When β-Na$_2$CuP$_2$O$_7$ is calculated with r2SCAN+U, the atomic volume is 13 Å3/atom. When Na2CuP2O7 (C2/c) is measured, the volume is 12.77 Å³/atom (diffraction).